GGA-PBEsol predicts that Pt$_4$SiH$_2$ (P4/mmm, tetragonal) has a formation energy of -0.19 eV per atom. r2SCAN+rVV10 gives Zn$_2$NbOCl$_6$ (C2/m, monoclinic) a formation energy of -1.69 eV per atom. r2SCAN+rVV10 predicts that La$_2$AcCd (P4/mmm, tetragonal) has a formation energy of -0.12 eV per atom. r²SCAN gives Li$_4$MoO$_5$ (P$\bar{1}$, triclinic) a formation energy of -2.30 eV per atom. r2SCAN+rVV10 gives Na7InS3 (P4/nmm) a formation energy of -1.06 eV per atom. HSE06+D3 predicts that KLi$_2$(CO$_3$)F (P6$_3$22, hexagonal) has a formation energy of -2.27 eV per atom. r²SCAN gives ErMgGa$_3$ (Cmcm, orthorhombic) a formation energy of -0.50 eV per atom. r²SCAN gives BeB$_2$C$_2$ (Pbcm, orthorhombic) a formation energy of -0.12 eV per atom. r²SCAN gives Pt5PbSn (P4/mmm) a formation energy of -0.22 eV per atom. r²SCAN predicts that Cs2TeO3 (P-3) has a formation energy of -1.62 eV per atom. r2SCAN+rVV10 gives CsTlSb$_2$O$_4$ (C2, monoclinic) a formation energy of -1.43 eV per atom. r²SCAN gives ThAu$_2$P$_2$ (I4$_1$/amd, tetragonal) a formation energy of -0.73 eV per atom. r²SCAN predicts that WMn2B4 (Immm) has a formation energy of -0.39 eV per atom. r²SCAN predicts that SrCaTi$_2$O$_6$ (R3, rhombohedral) has a formation energy of -3.44 eV per atom. r²SCAN gives 2H-PbI2 (P-3m1) a formation energy of -0.77 eV per atom. In experiments on PbI2 (P-3m1), the formation enthalpy is -41.85 kcal/mol (CdI2 type, 298 K). r²SCAN gives pyrite-type PtSb$_2$ (Pa$\bar{3}$, cubic) a formation energy of -0.53 eV per atom. In the lab, it shows a formation enthalpy of -161 kJ/mol, or -0.556 eV per atom (at 298 K, by direct synthesis calorimetry).